r2SCAN+D3(BJ) run on C8H12N4 (P-1), at 2 GPa finished: lattice constant a = 4.986 Å, cell length b = 5.815 Å, cell length c = 7.059 Å, crystallographic density Dx = 1.397 g/cm^3, avg. NN distance rNN = 1.140 Å, shortest bond length from C to its first coordination sphere = 1.084 Å [experiment: C8H12N4 (P-1): a = 5.422, b = 6.157, c = 7.628 Å (183 K, X-ray diffraction, on the paper's own axes)]
r²SCAN run on Ga5AlN3As3 (P3m1, trigonal) finished: lattice constant a = 3.569 Å, cell length c = 17.98 Å, crystallographic density Dx = 5.378 g/cm^3, avg. NN distance rNN = 2.093 Å
GGA-PBEsol run on TaCu (Pm-3m) finished: lattice constant a = 3.087 Å, crystallographic density Dx = 13.81 g/cm^3, avg. NN distance rNN = 2.673 Å, shortest distance between copper and a neighbouring atom = 2.673 Å
r2SCAN+D3(BJ) run on ordered HfSe1.8Te0.2 (P3m1, trigonal), under biaxial strain of -1% in the (0001) plane finished: lattice constant a = 3.725 Å, cell length c = 31.47 Å, crystallographic density Dx = 7.600 g/cm^3, avg. NN distance rNN = 2.668 Å, shortest bond length from Hf to its first coordination sphere = 2.632 Å, longest Hf–X distance (X = first-shell neighbor) = 2.859 Å
r²SCAN run on LuInSc2Tl4Se8 (C2/m), at 0.5 GPa finished: lattice constant a = 13.88 Å, cell length b = 8.009 Å, cell length c = 8.989 Å, crystallographic density Dx = 7.093 g/cm^3, avg. NN distance rNN = 2.885 Å, shortest bond length from Se to its first coordination sphere = 2.742 Å
r2SCAN+D3(BJ) run on C4H20B4Cl2N2O6 (P-1, triclinic), at p = 3 GPa finished: lattice constant a = 4.689 Å, cell length b = 8.510 Å, cell length c = 8.672 Å, crystallographic density Dx = 1.692 g/cm^3, avg. NN distance rNN = 1.149 Å
r²SCAN run on Zr2Ni4GaSb (P-3m1, trigonal) finished: lattice constant a = 4.134 Å, cell length c = 8.176 Å, crystallographic density Dx = 8.355 g/cm^3, avg. NN distance rNN = 2.530 Å, shortest bond length from Sb to its first coordination sphere = 2.521 Å, longest Sb–X distance (X = first-shell neighbor) = 2.521 Å
HSE run on ordered FeAsTe0.5Se0.5 (P-1, triclinic) finished: lattice constant a = 5.998 Å, cell length b = 6.024 Å, cell length c = 6.050 Å, crystallographic density Dx = 7.796 g/cm^3, avg. NN distance rNN = 2.357 Å